Simulation summary

We ran DFT (LDA) on aluminum indium phosphide (AlIn$_2$P$_3$) (#182) and found that its mean atomic volume is 19 A^3/atom.
We ran SCAN on davemaoite (CaSiO$_3$) (#221) and found that its mean atomic volume is 9 A^3/atom. In experiments on CaSiO3 (P-1), the volume is 12.18 Å³/atom (diffraction).
We ran DFT-r2SCAN on CaAlAsO (P63mc) and found that its mean atomic volume is 19 A^3/atom.
We ran r2SCAN+rVV10 on SrPb$_2$O$_2$I$_2$ (#12) and found that its mean atomic volume is 28 A^3/atom.
When chalcopyrite CdSiP$_2$ is calculated with DFT-r2SCAN, the mean atomic volume is 21 A^3/atom.
When TiSi$_2$C$_3$ (#156) (at 10 GPa) is calculated with DFT-PBEsol, the mean atomic volume is 11 A^3/atom.
When aluminum nitride (Al$_2$N) (#166) is calculated with DFT (LDA), the mean atomic volume is 11 A^3/atom.
When strontium cadmium sulfide (Sr$_2$CdS$_3$) (#71) is calculated with TM, the mean atomic volume is 25 A^3/atom.
When hafnium rhodium zinc silicide (HfRh$_4$Zn$_2$Si) (#123) is calculated with DFT (LDA), the mean atomic volume is 13 A^3/atom.
When TaNbSi2As2 (P4mm) is calculated with r2SCAN+SOC, the mean atomic volume is 16 A^3/atom.
We ran DFT (LDA) on antiperovskite Ti$_3$InN and found that its mean atomic volume is 14 A^3/atom.
We ran rVV10 on Ga$_2$TeS (#186) (+2.4% biaxial strain in the (0001) plane) and found that its mean atomic volume is 28 A^3/atom.